Calculated properties

Within PBEsol, at 300 K with vibrations, Tc1 Y2 Zr1 [Pnma] is found to have an atomic volume at room temperature with phonon contributions (PBEsol) of 24.52 A^3/atom.
Ga1 O3 Rh1 [R-3] was studied in r2SCAN meta-GGA, where its calculated smallest direct gap equals 1.83 eV.
Within r2SCAN+rVV10, LuInSe2 [R-3m] is found to have a ρ of 6.91 g/cc and a cohesion energy of 4.59 eV/atom.
Sr3YSbTe3 [P4/mmm] was studied in r2SCAN+rVV10, where its E$_{f}$ equals -1.81 eV/atom.
AlB2P3O12 [C2] was studied in r2SCAN meta-GGA, where its total magnetic moment per atom equals 0.00 Bohr magnetons per atom.
Nb$_{2}$CS MAX phase was studied in r2SCAN meta-GGA, where its ρ equals 6.91 g/cc and its Fermi-level density of states equals 0.45 per eV per atom.
Within r2SCAN+rVV10, SnOF2 [C2/c] is found to have a ρ of 5.46 g/cc, an E$_{compound}$ − E$_{competing}$ phases of 53 meV/atom and a cohesion energy of 4.37 eV/atom. Measurements on SnOF2 (cubic) find a density of 4.77 g/cm³.
Within r2SCAN+rVV10, Mn1 Na1 Sb1 [P4/nmm] is found to have a total magnetic moment per atom of 0.00 Bohr magnetons per atom.
ScHfAl3C4 [P63mc] was studied in r2SCAN, Reuss's bound at 300 K, where its r2SCAN Reuss-averaged bulk modulus at room temperature equals 181.1 GPa.
Within r2SCAN meta-GGA, RbCaH3 [Pm-3m] is found to have a ρ of 2.32 g/cc, an E$_{compound}$ − E$_{competing}$ phases of 9 meV/atom and a cohesion energy of 2.46 eV/atom.
magnesium fluoride [Pa-3] was studied in r2SCAN meta-GGA, where its ρ equals 3.44 g/cc, its E$_{compound}$ − E$_{competing}$ phases equals 57 meV/atom and its cohesion energy equals 4.93 eV/atom. When MgF2 (P42/mnm) is measured, the cohesive energy is 363.7 kcal/mol (298 K). When MgF2 (sellaite, P42/mnm) is measured, the density is 3.148 g/cm³ (artificial material).
Within r2SCAN+rVV10, Th3 Tl5 [Cmcm] is found to have a charge-current spin polarization P$_{j}$ (majority spin positive) of 0.0 %, a v$_{F}$ (rms) of 3.72 10⁵ m/s, a smallest principal plasma frequency of 2.54 eV, an electron mean free path–resistivity product λρ_0 of 28.6 10⁻¹⁶ Ω m², a minimum ρλ over the transport axes of 28.1 10⁻¹⁶ Ω m² and a highest ρλ among the transport axes of 29.3 10⁻¹⁶ Ω m².
H3 Na3 Se2 Te1 [P3m1] was studied in r2SCAN+rVV10, where its E$_{f}$ equals -0.62 eV/atom.
beta-lithium sulfate was studied in r2SCAN meta-GGA, where its ρ equals 2.24 g/cc, its E$_{compound}$ − E$_{competing}$ phases equals -142 meV/atom and its cohesion energy equals 4.54 eV/atom. In the lab, it shows a density of 2.21 g/cm³ (monoclinic, 298 K).
Within HSE06 hybrid DFT, Ca1 Rb1 Sb1 [P4/nmm] is found to have an E$_{f}$ of -0.91 eV/atom.
Ge1 Li1 N1 O1 [Pca2$_{1}$] was studied in r2SCAN+rVV10, where its E$_{f}$ equals -1.36 eV/atom.
Within r2SCAN+rVV10, Nb5 Te4 [I4/m] is found to have a ρ of 8.23 g/cc, an E$_{compound}$ − E$_{competing}$ phases of 2 meV/atom, a cohesion energy of 5.34 eV/atom and a Fermi-level density of states of 0.55 per eV per atom.
Within r2SCAN, for the best-conducting or the mean polarisation, SrAlB4 [P6/mmm] is found to have a lowest plasmon energy (best-conducting or mean polarization) of 16.29 eV.
RbIBr2 [C2/m] was studied in r2SCAN+rVV10, where its total (electronic + ionic) dielectric constant equals 10.3.
Within r2SCAN meta-GGA, L12 TaIr$_{3}$ is found to have a minimum over directions of the r2SCAN phonon-limited resistivity ρ at room temperature of 7.75 μΩ-cm.
Within r2SCAN+D4, Zr2N2IBr [Pmm2] (remark: or more) is found to have an effective electron mass m$_{n}$* in the direction of largest mass of 50 m₀.
Within isotropic Eliashberg theory in PBEsol, Lu1 Pd2 Zr1 [Fm-3m] is found to have a superconducting transition temperature from isotropic Eliashberg theory of 3.3 K.
Within r2SCAN+rVV10, As3 Cs3 Ge1 Li2 [P-62m] is found to have a ρ of 4.20 g/cc, an E$_{compound}$ − E$_{competing}$ phases of 36 meV/atom and a cohesion energy of 2.71 eV/atom.
PdInGaTe4 [I-4] was studied in r2SCAN+rVV10, where its E$_{f}$ equals -0.36 eV/atom.
Within Boltzmann equation in PET-MAD, on a structure that the potential relaxed and DFT didn't, LaSBr [P21/c] (temperature: 300) is found to have a wave-like tunneling fraction of κ$_{L}$ at room temperature from the Boltzmann transport equation with a machine learning potential of 10 %, a MLIP-BTE ratio of four-phonon to total scattering for heat-conducting modes at room temperature of 8 % and a phonon mean free path at which the normalized cumulative κ$_{L}$ reaches 0.5 (BTE with an MLFF, T = 300 K) of 6.3 nm.
Within r2SCAN+rVV10, KMn4SbSe3 [I4mm] is found to have a max. atomic moment of 4.07 μ_B, a saturation magnetisation μ_0M_s of 0.00 T, a modulus of the electron spin polarization P(E$_{F}$) of 0.0 % and a FM stabilisation energy against the most favourable competing order of -317 meV per magnetic atom.
Ga1 La3 [Pm-3m] was studied in linear response in PBEsol, where its electron-phonon interaction constant λ equals 1.97.
Bi1 In1 Se3 [R3m] was studied in r2SCAN meta-GGA, where its total (electronic + ionic) dielectric constant equals 44.4.
Within r2SCAN meta-GGA, Li1 Pd1 [Fd-3m] is found to have a V/N of 14.3 A^3/atom. When Li1 Pd1 (P-6m2) is measured, the volume is 13.70 Å³/atom (diffraction).
Within HSE06 hybrid DFT, Cl3 Cs2 F12 Rb1 [C2/m] (remark: without LO-TO splitting) is found to have a maximum zone-center phonon frequency (no LO-TO splitting) of 684 1/cm.
As22 Ba13 Si6 Sn8 [I-42m] was studied in HSE06 hybrid DFT, where its calculated smallest direct gap equals 1.27 eV.
Within HSE06 hybrid DFT, Cu2BeI4 [I-42m] is found to have a calculated VBM–CBM gap of 3.78 eV.